Within DFT-LDA, InGaScAsS3 (Cm) is found to have an atomic volume of 24.7 Å³ per atom.

In3NPAs (P3m1) (at 4 gigapascals) was studied in SevenNet-0 (machine-learned potential), where its atomic volume equals 22.3 Å³ per atom.

TaBTe (R-3m) was studied in r²SCAN+D3(BJ), where its atomic volume equals 16.7 Å³ per atom.

Within PET-OMat-S (machine-learned potential), SiGe (I2_13) is found to have an atomic volume of 19.9 Å³ per atom.

CdNiC2O6 (R-3) (-1% biaxial strain in the (0001) plane) was studied in SevenNet-0 (machine-learned potential), where its atomic volume equals 10.5 Å³ per atom.

Ge2Sn3 (R3m) was studied in hybrid DFT (HSE06), where its atomic volume equals 30.0 Å³ per atom.

InGa3As4 (Amm2) was studied in PET-OMAD-S+D3(BJ) (machine-learned potential), where its atomic volume equals 23.3 Å³ per atom.

Mg2Sn4Se5Te (P3m1) was studied in DFT (r2SCAN), where its atomic volume equals 26.2 Å³ per atom.

Within hybrid DFT (HSE06), In3GaN2As2 (Cmm2) is found to have an atomic volume of 19.9 Å³ per atom.

Within SCAN+rVV10, YSH (P6_3/mmc) (+2% (11-20) biaxial strain) is found to have an atomic volume of 15.5 Å³ per atom.

Within DFT-LDA, bismuth indate (R3c) is found to have an atomic volume of 14.2 Å³ per atom. Measurements on BiInO3 (Pna21) find a volume of 13.99 Å³/atom (diffraction).

Within MACE-MPA-0 (machine-learned potential), SrCa4O5 (C2/m) (-1.6% (001) biaxial strain) is found to have an atomic volume of 14.5 Å³ per atom.

Within SCAN+rVV10, HfAuGa (P-6m2) (remark: doubtful: it relaxed to a cell whose proportions differ from the given one's by over 8%) is found to have an atomic volume of 17.5 Å³ per atom.

HfZrTi2S8 (P3m1) was studied in MACE-MPA-0+D3(BJ) (machine-learned potential), where its atomic volume equals 20.4 Å³ per atom.

Within hybrid DFT (HSE06), HfNF (R-3m) is found to have an atomic volume of 11.6 Å³ per atom.

Within DFT (PBEsol), NaCaCO3F (P-6m2) is found to have an atomic volume of 13.3 Å³ per atom.